Simulation summary

[GFN1-xTB (tight binding)] NbSe₂ in P6₃/mmc, +3% uniaxial strain along [1-100]: mean atomic volume = 17.6 Å³ per atom [lab value: unstrained NbSe2 (P-6m2): volume = 22.24 Å³/atom (diffraction)]